- Se5O (C2): PBE+D3(BJ) mean distance from the O site to its 2 nearest neighbours 1.891 Å
- orthorhombic B4OsRu (No. 25), +2% isotropic strain within the (001) plane: r2SCAN volume 9.3 Å³/atom
- trigonal SeTe5Zn6 (No. 157): mBJ calculated band gap 2.28 eV
- cubic NiRu (No. 221): PBEsol calculated band gap 0.00 eV
- orthorhombic AlN3Sc2 (No. 71), +3% isotropic strain within the (001) plane: AM05 hole mass (harmonic mean over directions) 0.427 m_e
- orthorhombic Ba2O6SnTi (No. 25), -0.8% [001] uniaxial strain: PBE energy relative to the unstrained cell 0.449 meV/atom, uniaxial stress, positive in tension -1.170 GPa
- rock-salt calcium telluride (No. 225): LDA volume 30.1 Å³/atom [measured: volume = 31.93 Å³/atom (diffraction)]
- NiAs-type chromium antimonide: PBEsol density of states within about 0.2 eV of the Fermi level 0.583 states/eV per atom, mean Fermi velocity 4.493 10⁵ m/s, spin polarisation near the Fermi level 22.54 %, largest spin moment on one atom 2.635 μB [measured: ordered moment = 2.8 μB (NiAs type, for Cr, neutron diffraction)]
- monoclinic Cd5HgSe5Te (No. 8): PET-MAD-S 1.6 (machine-learned potential) volume 30.0 Å³/atom
- rhombohedral CGe4PbSi4 (No. 160): PET-MAD-S 1.6 (machine-learned potential) (remark: without LO-TO splitting) highest zone-center phonon 484 cm-1
- β-tin Si (I41/amd), +2% biaxial strain in the (001) plane: PBEsol lattice constant a 4.864 Å, lattice constant c 2.598 Å, density 3.035 g/cm³, mean distance to the nearest neighbour 2.517 Å, shortest distance from Si to its first shell of neighbours 2.517 Å, longest distance from Si to its first shell of neighbours 2.598 Å [measured: unstrained Si (diamond, Fd-3m): density = 2.329 g/cm³ (300 K)]
- PtTi (Pm-3m), on the lattice of NiTi: PET-OMat-S (machine-learned potential) (remark: without LO-TO splitting) highest zone-center phonon 250 cm-1